DFT results

MACE-MPA-0 (machine-learned potential) predicts that triclinic B5P2AsSb2 (space group P1, no. 1) (P1 order with 44% unlike pairs) has a volume of 15 Å³/atom.

DFT (r2SCAN) gives tetragonal Cd5FeY (space group P4/mmm, no. 123) (remark: not the ground state) a net moment of 0.0 μB/atom.

DFT (r2SCAN) gives orthorhombic TaYN2O (space group Ima2, no. 46) (remark: without LO-TO splitting) a top optical phonon of 929 cm-1.

DFT (PBEsol) predicts that monoclinic RuLa2LiO6 (space group C2/m, no. 12) (-2.4% biaxial strain in the (001) plane) has a net moment of 0.3 μB/atom.

DFT (r2SCAN) predicts that Sr3Ga2As4 (space group C2/c) (+0.8% biaxial strain in the (100) plane) has a hole mass (harmonic mean over directions) of 0.268 m_e, an energy relative to the unstrained cell of 0.939 meV/atom and a mean in-plane stress, positive in tension of 0.759 GPa.

MS2 gives tetragonal AlGa2As3 (space group I-4m2, no. 119) (+1.2% biaxial strain in the (001) plane) an energy relative to the unstrained cell of 1.942 meV/atom and a mean in-plane stress, positive in tension of 1.193 GPa.

DFT (PBEsol) gives orthorhombic Pb4SSe2Te (space group F222, no. 22) (remark: doubtful: it relaxed to a cell whose proportions differ from the given one's by over 8%) an energy of formation of -0.5 eV/atom.

r2SCAN+D4 gives hexagonal antimony selenoiodide (space group P63mc, no. 186) a hole mass (harmonic mean over directions) of 0.887 m_e.

hybrid DFT (HSE06) predicts that monoclinic ZnCa2Sb2 (space group C2/m, no. 12) (+1% biaxial strain in the (010) plane) has a volume of 28 Å³/atom.

SevenNet-l3i5 (machine-learned potential) predicts that tetragonal In2Cu4TiSc (space group I4mm, no. 107) has a highest zone-centre vibration of the computed cell of 250.2 cm⁻¹ and an energy relative to the P4/mmm order with 100% unlike pairs of 110.6 meV/atom.

DFT (r2SCAN) predicts that monoclinic Cu5Cr (space group C2/m, no. 12) has an energy of formation of 0.1 eV/atom.

DFT (r2SCAN) gives Na4SrCS (space group P-6m2) a density of states within about 0.2 eV of the Fermi level of 0.192 states/eV per atom.

r2SCAN+D3(BJ) gives rhombohedral Ga2S2Te (space group R-3m, no. 166) (-3% biaxial strain in the (0001) plane) a density of states within about 0.2 eV of the Fermi level of 0.224 states/eV per atom, an energy relative to the unstrained cell of 21.47 meV/atom and a mean in-plane stress, positive in tension of -5.431 GPa.

hybrid DFT (HSE06) gives monoclinic Zn4IrMn (space group C2/m, no. 12) (+1.5% uniaxial strain along [100]) a calculated band gap of 0.0 eV.

PET-OMat-S+D3(BJ) (machine-learned potential) gives In3Al2P3As2 (space group R3m) (-1.2% biaxial strain in the (0001) plane) a volume of 24 Å³/atom.

DFT (PBEsol) gives Sr2ZrPdO6 (space group P4/mmm) (P4/mmm order with 33% unlike pairs) a volume of 13 Å³/atom.

evGW@r2SCAN gives BaSnF6 (space group Fm-3m) a calculated smallest direct gap of 11.88 eV.

PBEsol+DMFT gives tetragonal Fe3OsTa4 (space group P4/mmm, no. 123) a largest lasting moment of a d shell in the paramagnet of 1.289 μB, a largest instantaneous moment of a d shell of 2.026 μB and a mass enhancement of the quasiparticles of 2.919.

CHGNet 0.3.0+D3(BJ) (machine-learned potential) gives hexagonal tungsten disulphide (space group P-6m2, no. 187) (+1.5% biaxial strain in the (0001) plane) a volume of 18 Å³/atom. As measured, unstrained WS2 (R3m) has a volume of 17.74 Å³/atom (diffraction).

HSE06+D3 gives monoclinic CH5NSe2 (space group Pc, no. 7) (at 4 GPa) a lattice constant a of 3.881 Å, a lattice constant b of 5.349 Å, a lattice constant c of 10.32 Å, a density of 2.930 g/cm³ and a mean distance to the nearest neighbour of 1.216 Å.

OFR2 predicts that trigonal In3AuSc2 (space group P3m1, no. 156) has a density of states within about 0.2 eV of the Fermi level of 0.237 states/eV per atom.

DFT (PBEsol) predicts that cubic PbNi3 (space group Pm-3m, no. 221) (on the lattice of Pd3Pb) has a largest spin moment on one atom of 0.000 μB.

SCAN+rVV10 gives PtCoNi4 (space group Pmmm) (on the lattice of MnCoNi4) a net moment of 0.9 μB/atom.

PET-MAD-S 1.6 (machine-learned potential) gives MgHg4Zn3S8 (space group P3m1) a lowest optical phonon at the zone centre (negative if imaginary) of 16.26 cm⁻¹.

DFT (PBEsol) gives a 2D form of zirconium silicon telluride a lowest optical phonon at the zone centre (negative if imaginary) of 66.28 cm⁻¹.

DFT (PBEsol) gives tetragonal Ga2NiCo2PtFe2 (space group P-4m2, no. 115) a net moment of 1.0 μB/atom.

DFT (PBEsol) predicts that monoclinic Cu3InSe2 (space group C2/m, no. 12) has a calculated band gap of 0.0 eV.

hybrid DFT (HSE06) predicts that monoclinic SnHgTl2S4 (space group C2, no. 5) (remark: doubtful) has a mean electron mass of 0.53 m_e.

DFT (LDA) gives tetragonal PbAu5Ge (space group P4/mmm, no. 123) a bulk modulus of 130 GPa.

optPBE-vdW gives rhombohedral Sc2Se2Te (space group R3m, no. 160) a mean electron mass of 0.54 m_e.

HISS gives CoPt2Ni8 (space group C2/m) (+0.5% biaxial strain in the (010) plane) a net moment of 0.9 μB/atom.

DFT (PBEsol) predicts that NiAs-type niobium monosulfide (space group P63/mmc, no. 194) (at 2.5 GPa) has a volume of 15 Å³/atom. Experimentally, NbS (P63/mmc) at ambient pressure has a volume of 15.42 Å³/atom (diffraction).